Crystal; Space group; System; Functional; Remark; Result; measured
rock-salt BaS; Fm-3m; on the r2SCAN+rVV10 structure; DD-RSH-CAM with spin-orbit coupling; -; computed electronic band gap 3.8 eV; band gap 3.81 eV (NaCl type, single crystal, 2 K, indirect, X conduction band to Gamma valence band)
C15 HfZn2; Fd-3m; -; r2SCAN+D4; -; cell parameter a 7.268 Å; a = 7.32 Å (diffraction)
A15 Cr3Ga; -; -; optB88-vdW; -; magnetic moment per atom 0.0 μB per atom; -
Heusler Co2MnSn; -; -; r2SCANh; in its own antiferromagnetic order; magnetic moment per atom 0.0 μB per atom; saturation moment per atom 1.27 μB
barium yttrium copper oxide (Ba2YCu3O7); #47; -; BLYP; -; ΔHf -1.9 eV/atom; formation enthalpy -2660 kJ/mol (solution calorimetry)
beta-Ga2O3; C2/m; -; r2SCAN+D3; -; computed direct band gap 3.12 eV; smallest direct gap 4.9 eV (β, ARPES)
zinc arsenide (Zn3As2); #137; -; r2SCAN; -; mean atomic volume 20 Å³ per atom; volume 20.33 Å³/atom (diffraction)
columbite NiNb2O6; -; -; r2SCAN; -; cohesive energy E_coh 6.37 eV/atom; -
silver aluminum telluride (AgAlTe2); #122; -; r2SCAN+rVV10, corrected for spin-orbit coupling; -; computed direct band gap 1.55 eV; band gap 2.35 eV
monoclinic KClO3; -; -; rVV10; -; mean atomic volume 17 Å³ per atom; volume 17.05 Å³/atom (diffraction)
B4C; #8; -; vdW-DF-cx; in the model cell's axes, which needn't be the real crystal's; "elastic constant C11 490 GPa; elastic constant C12 102 GPa; elastic constant C13 94.6 GPa; elastic constant C33 545 GPa; elastic constant C44 198 GPa; elastic constant C66 182 GPa"; -
Ti2InC MAX phase; -; -; vdW-DF-cx; the same as without the splitting, since it is a metal in vdW-DF-cx; highest zone-centre mode frequency (LO/TO splitting included) 646 1/cm; -
C54 TiSi2; #70; -; PBE; -; ΔHf -0.6 eV/atom; formation enthalpy -171 kJ/mol, or -0.591 eV/atom (solute-solvent drop calorimetry)
Pd3Pb; Pm-3m; -; PET-OMATPES (a learned potential that was trained on r2SCAN), at its own relaxed structure and not DFT's; -; mean atomic volume 17 Å³ per atom; volume 16.16 Å³/atom (diffraction)
B2 ZrCo; Pm-3m; -; revPBE; -; ΔHf -0.3 eV/atom; formation enthalpy -71.6 kJ/mol (298 K, direct synthesis calorimetry)
diamond cubic Si; Fd-3m; -; PBEsol; -; bulk modulus K 94 GPa; bulk modulus 97.7 GPa
rutile TiO2; #136; -; BEEF-vdW; -; "cell parameter a 4.654 Å; c-axis length 2.972 Å"; a = 4.584, c = 2.953 Å (rutile)
RhPb; P6/mmm; -; r2SCAN+rVV10, corrected for spin-orbit coupling; -; ΔHf -0.1 eV/atom; formation enthalpy -33 kJ/mol (high-temperature direct synthesis calorimetry)
ilmenite-type NaBiO3; -; -; AM05; -; computed direct band gap 1.42 eV; -
fcc Ir; #225; -; r2SCAN; -; "rigidity modulus μ of the isotropic aggregate 239 GPa; tensile modulus (isotropic) 593 GPa; polycrystalline Poisson's ratio ν 0.240; elastic constant C11 635 GPa; elastic constant C12 252 GPa; elastic constant C13 252 GPa"; shear modulus 209 GPa (polycrystal, 298 K), Young's modulus 517 GPa (fcc, 293 K, static), Poisson's ratio 0.26, C11 580 GPa (single crystal, 300 K), C12 242 GPa (fcc, 298 K)
defect stannite HgIn2Te4; -; -; LDA; -; mean atomic volume 33 Å³ per atom; HgIn2Te4 (I-4): volume 33.81 Å³/atom (diffraction)
cubic Laves phase LaRu2; -; -; r2SCAN+D4; -; "spin contribution to the La magnetic moment 0.03 μB; spin contribution to the Ru magnetic moment 0.18 μB"; -
calcium fluoride (CaF2); #225; -; HSEsol; -; computed electronic band gap 9.4 eV; band gap 12.1 eV (bulk)
marcasite-type FeSe2; -; -; HSEsol; -; "cell parameter a 4.700 Å; b 5.703 Å; c-axis length 3.559 Å"; a = 4.8, b = 5.782, c = 3.583 Å (diffraction, on the paper's own axes)